Calculated properties

Crystal & Symmetry & Case & Method & Remark & Result & experiment \\
\hline
orthorhombic Ca$_2$CdGeO$_5$ & Pmm2 & +1.5% shear, axes [100] and [001] & PET-OMAD-S (machine-learned potential) & - & energy relative to the unstrained cell 0.132 meV/atom; shear stress 0.111 GPa & - \\
shandite Co$_3$Sn$_2$S$_2$ & - & AFM, alternating (0001) planes & DFT (PBEsol) & - & density 7.587 g/cm³; mean distance to the nearest neighbour 2.281 Å & Co3Sn2S2 (rhombohedral, R-3m): density = 7.23 g/cm³ (calculated from lattice parameters) \\
orthorhombic Pb$_3$Zr$_2$TiO$_9$ & Amm2 & -4.5% biaxial strain parallel to (100), zero out-of-plane strain & DFT (PBE) & - & energy relative to the unstrained cell 54.10 meV/atom; mean in-plane stress, positive in tension -15.67 GPa & - \\
RuNbN2 & P3m1 & at 6 GPa & BLYP & - & density of states within about 0.2 eV of the Fermi level 0.394 states/eV per atom; mean Fermi velocity 5.269 10⁵ m/s & - \\
Sb4SSe2Te3 & - & sheet & HSE06@PBE & - & computed smallest direct gap 1.302 eV & - \\
orthorhombic Sc$_3$Al$_2$N$_5$ & Immm & (001) plane strained biaxially by -1% & DFT (PBEsol) & - & electron effective mass 0.29 electron masses & - \\
rhombohedral InAl$_4$N$_5$ & R3m & - & DFT (PBE) & - & volume 11.7 Å³ per atom & - \\
trigonal Na$_2$LiF$_3$ & P$\bar{3}$m1 & (0001) plane strained biaxially by -1% & HSE06@PBE & - & computed band gap 8.86 eV & - \\
rhombohedral NaLiNb$_2$O$_6$ & R3 & (0001) plane strained biaxially by +0.5% & PW91 & doubtful & hole mass (harmonic mean over directions) 2.977 m_e & - \\
T′-praseodymium cuprate & I4/mmm & (001) plane strained biaxially by +0.8% & r2SCAN meta-GGA & - & density of states within about 0.2 eV of the Fermi level 0.453 states/eV per atom; spin polarisation near the Fermi level 80.96 %; largest spin moment on one atom 1.712 μB & unstrained Pr2CuO4 (I4/mmm): ordered moment = 0.4 μB (for Cu, at a low temperature, by neutron scattering) \\
tetragonal lithium nickel dioxide & P$\bar{4}$m2 & - & DFT (PBEsol) & - & magnetic moment 0.15 μB per atom & - \\
CsLu2CAs & P4mm & - & DFT (PBEsol) & - & formation energy -0.36 eV per atom & - \\